Computed values

| crystal | space group | case | method | remark | result | experimental value |
|---|---|---|---|---|---|---|
| CsCu2NbTe4 | Ama2 | - | r2SCAN+rVV10 | - | calculated band gap 1.2 eV | - |
| Y$_{2}$MgGa$_{2}$ | P4/mbm, no. 127 | - | PBE | - | volume 24 Å³ per atom | - |
| RbI5 | Cc | no spin | r2SCAN+rVV10 | - | density 4.31 g/cm³; cohesive energy 1.91 eV/atom | - |
| Th$_{2}$N$_{2}$Te | P$\bar{3}$m1, no. 164 | compare: structure | PBE | - | volume in PBE 22.02 Å³ per atom; formation energy in PBE -1.729 eV per atom | Th2N2Te (I4/mmm): volume 21.81 Å³/atom (diffraction) |
| zavaritskite (bismuth oxyfluoride) | - | - | HSE06 | - | calculated band gap 4.5 eV | band gap 3.64 eV (optical gap) |
| KBa$_{3}$SbO$_{6}$ | R$\bar{3}$c, no. 167 | - | r²SCAN | - | formation energy -2.5 eV per atom | - |
| BaAu$_{5}$ | P6/mmm, no. 191 | compare: elements | LDA | - | volume in LDA 20.74 Å³ per atom; formation energy in LDA -0.452 eV per atom | volume 21.23 Å³/atom (diffraction) |
| La$_{2}$Cu$_{10}$H | Amm2, no. 38 | no spin | r²SCAN | - | density 8.03 g/cm³; cohesive energy 3.92 eV/atom; states at Fermi level 0.494 per eV per atom | - |
| PdPtF6 | R-3 | - | r²SCAN | - | density 6.59 g/cm³; energy above competing phases -95 meV/atom; cohesive energy 3.41 eV/atom | - |
| TaBeB | P6$_{3}$/mmc, no. 194 | H$_\text{i}$ | r²SCAN | - | binding energy of one added H atom -1.07 eV; volume that one added H atom takes up 1.9 Å³; change of the cell's net moment with one H atom added 0.00 μB | - |
| CaYAlO$_{4}$ (CALYO) | I4mm, no. 107 | - | r²SCAN | - | electronic permittivity 3.81; lowest optical vibration at Γ 128 cm⁻¹; highest vibration at Γ, with the longitudinal shift 867 cm⁻¹ | - |
| CsHf3ZrN5 | R3m | (0001) surface, another cut | r2SCAN+rVV10 | - | surface energy 1.3 J/m² | - |
| WS$_{2}$ incorporating 40% MoS$_{2}$ and 10^20.55 niobium atoms per cm³, grown at 800 °C with anion share 0.85 under a hydrogen pressure of 10^−2 bar and subsequently heat-treated at 500 °C | - | - | VASP (PBEsol with hybrid band edges) | hydrogen from H2 or its compound with the anion, whichever gives it the lower chemical potential | log10 of the holes per cm³ 20.55; log10 of the solubility per cm³ 20.42; supersaturation 0.175 eV | - |
| ReIrPt$_{2}$ | P6$_{3}$/mmc, no. 194 | - | r²SCAN | - | magnetic moment 0.0 μB per atom | - |
| SnS:Na,Pb ([Na] = 10^20 cm⁻³, [Pb] = 10^19.4 cm⁻³) grown at 300 °C with anion share 1 | - | - | VASP (PBEsol with hybrid band edges) | in holes, at the solubility limit | log10 of the doping limit per cm³ 19.71 | - |
| Tb$_{5}$Ni$_{2}$In | I4/mcm, no. 140 | - | BEEF-vdW | 4f moments left out | magnetic moment 0.0 μB per atom | - |